First-principles data

| Formula | Symmetry | Case | measured | Method | Remark | Result |
|---|---|---|---|---|---|---|
| orthorhombic Sr-Ni-Pt-Zn compound SrNiPtZn2 | Cmcm, #63 | - | - | WC | doubtful | density of states within about 0.2 eV of the Fermi level 0.357 states/eV per atom |
| orthorhombic Ag2ZnGeS2Se2 | Fmm2, #42 | - | - | LDA | - | volume 21.9 Å³/atom |
| monoclinic MoP2 (molybdenum diphosphide) | C2/m, #12 | +1.5% equibiaxial strain in (001) | unstrained MoP2 (orthorhombic Cmc21): band gap 0 eV (metallic, no gap) | HSE | - | theoretical band gap 0.00 eV |
| orthorhombic Hg4Se3S | Amm2, #38 | uniaxial strain ε = -4.5% along [010] | - | LDA | - | theoretical band gap 0.00 eV |
| orthorhombic SrIn2O4 (strontium indium oxide) | Cmcm, #63 | - | SrIn2O4 (Pnma): volume 13.10 Å³/atom (diffraction) | r²SCAN | - | volume 13.4 Å³/atom |
| CaMgBiH | P4/nmm | - | - | PET-OMAD-S (machine-learned potential) | without LO-TO splitting | highest zone-center phonon 763 cm-1 |
| CaPdAl6 | P4/mmm | - | - | HSE | without LO-TO splitting | highest zone-center phonon 408 cm-1 |
| cubic Ca-Hf-Ir-Al compound CaHfIrAl | F-43m, #216 | - | - | HSE | - | theoretical smallest direct gap 2.317 eV; hole mass (harmonic mean over directions) 0.586 m_e |
| ZnBe4SSe4 | I-4m2 | - | - | r²SCAN | - | formation energy -0.95 eV/atom |
| InGa3AlSb5 | R3m | -1% biaxial strain in the (0001) plane | - | r²SCAN+SOC | - | energy relative to the unstrained cell 2.183 meV/atom; mean in-plane stress, positive in tension -1.177 GPa |
| cubic potassium vanadium chloride KVCl6 | F-43m, #216 | - | - | r²SCAN | - | theoretical band gap 0.94 eV |
| orthorhombic Ti-Ta-W compound TiTa2W3 | Cmm2, #35 | - | - | r²SCAN+SOC | - | density of states within about 0.2 eV of the Fermi level 0.926 states/eV per atom |
| trigonal NbWS3Se | P3m1, #156 | - | - | r²SCAN+D3(BJ) | without LO-TO splitting | highest zone-center phonon 414 cm-1 |
| Fe3Zn | P-6m2 | - | - | GGA-PBEsol | - | elastic Debye temperature 590.2 K |
| Co2NiAl | P4/mmm | -3% uniaxial strain along [110] | - | HSE | - | density of states within about 0.2 eV of the Fermi level 0.271 states/eV per atom; spin polarisation near the Fermi level 2.08 %; largest spin moment on one atom 1.973 μB; energy relative to the unstrained cell 13.45 meV/atom; uniaxial stress, positive in tension -12.90 GPa |
| trigonal SrCaNI | P-3m1, #164 | - | - | PBE0+SOC | - | theoretical band gap 3.71 eV |
| tetragonal Be-Os-Sn compound BeOsSn | I4mm, #107 | - | - | GGA-PBEsol | - | volume 14.2 Å³/atom |
| trigonal Ge4Si3C | P3m1, #156 | - | - | HSE | - | density of states within about 0.2 eV of the Fermi level 0.043 states/eV per atom |
| orthorhombic hafnium molybdenum germanide HfMoGe | Pnma, #62 | uniaxial strain ε = +1.5% along [010] | - | r²SCAN | without LO-TO splitting | highest zone-center phonon 307 cm-1 |
| orthorhombic Nb-Mo-Ru-Pt compound NbMoRuPt | Ama2, #40 | - | - | HSEsol+SOC | - | volume 15.0 Å³/atom |
| 2H-tungsten(IV) sulfide | - | - | highest zone-centre phonon 438 cm⁻¹ (at 300 K, by infrared reflectance, on a pressed pellet) | r²SCAN+rVV10 | without LO-TO splitting | highest zone-center phonon 442 cm-1 |
| orthorhombic InGaS2Se | Cmc21, #36 | uniaxial strain ε = -2.25% along [010] | - | r²SCAN+D3(BJ) | without LO-TO splitting | highest zone-center phonon 388 cm-1 |
| beta-disodium disulfide | P63/mmc, #194 | +1% equibiaxial strain in (0001) | - | PET-OMat-S (machine-learned potential) | - | mean lattice thermal conductivity at 300 K 1.143 W/(m K); lattice thermal conductivity across the c axis at 300 K 1.305 W/(m K); lattice thermal conductivity along the c axis at 300 K 0.819 W/(m K); mean lattice thermal conductivity at 300 K with a single isotope of each element 1.143 W/(m K) |
| tetragonal V-Au compound V8Au | I4/mmm, #139 | - | - | PET-OMat-S (machine-learned potential) | - | elastic constant C44 52.31 GPa; Poisson's ratio (Hill average) 0.368; longitudinal speed of sound in a polycrystal 5.569 km/s; transverse speed of sound in a polycrystal 2.544 km/s; elastic Debye temperature 354.8 K |